{"compound": "(001) WMo2Si6 surface", "space_group": "Immm", "system": "film thickness 19.2 Å", "method": "DFT-LDA", "computed VBM–CBM gap [eV]": 0.00}
{"compound": "(110) chalcopyrite CdGeAs2 surface", "system": "film thickness 8.6 Å", "method": "HSE06 hybrid DFT", "computed VBM–CBM gap [eV]": 1.24, "measured": "bulk CdGeAs2 (I-42d): band gap 0.57 eV"}
{"compound": "SnGeBi2Sb2Te8", "space_group": "Cm", "method": "PBE+D3", "computed VBM–CBM gap [eV]": 0.17}
{"compound": "Ba2SnO4", "system": "(001)-oriented film, thickness ~13 Å, Pb replacing the outermost Ba atoms", "method": "WC", "computed VBM–CBM gap [eV]": 2.33}
{"compound": "(11-20) ferroelectric LiNbO3 surface", "space_group": "R3c", "system": "film thickness 7.7 Å", "method": "PBE0@PBE", "computed VBM–CBM gap [eV]": 5.46, "measured": "bulk LiNbO3 (trigonal, R3c): band gap 4.2 eV (single crystal)"}
{"compound": "Zn2SiGeN4", "space_group": "Pc", "method": "HSE06 hybrid DFT", "computed VBM–CBM gap [eV]": 4.36}
{"compound": "GeSb2S2Te2", "space_group": "R3m", "system": "2D slab, N = 2 layers", "method": "HSE03", "remark": "doubtful", "computed VBM–CBM gap [eV]": 0.52}
{"compound": "HfSiO4", "space_group": "I41/amd", "system": "(110) surface, 4.7 Å film", "method": "r2SCAN meta-GGA", "computed VBM–CBM gap [eV]": 4.44, "measured": "bulk HfSiO4 (amorphous): band gap 6.0 eV"}
{"compound": "(110) ZrPtSi surface", "space_group": "F-43m", "system": "film thickness 10.8 Å", "method": "DFT (PBE)", "remark": "doubtful: the gap is so narrow that the bands may be crossed or inverted", "computed VBM–CBM gap [eV]": 0.14}
{"compound": "InTe", "space_group": "R3m", "system": "sheet, 1 layer", "method": "r2SCAN+D3(BJ)", "computed VBM–CBM gap [eV]": 1.99, "measured": "InTe (P63/mmc): band gap 1.8 eV (film, 2 layers, scanning tunnelling spectroscopy)"}
{"compound": "NaSbTeSe", "space_group": "P2/m", "method": "PBE0@PBE", "computed VBM–CBM gap [eV]": 1.55}
{"compound": "3C-SiC", "space_group": "F-43m", "method": "r2SCAN meta-GGA", "computed VBM–CBM gap [eV]": 1.76, "measured": "band gap 2.39 eV (cubic, 300 K)"}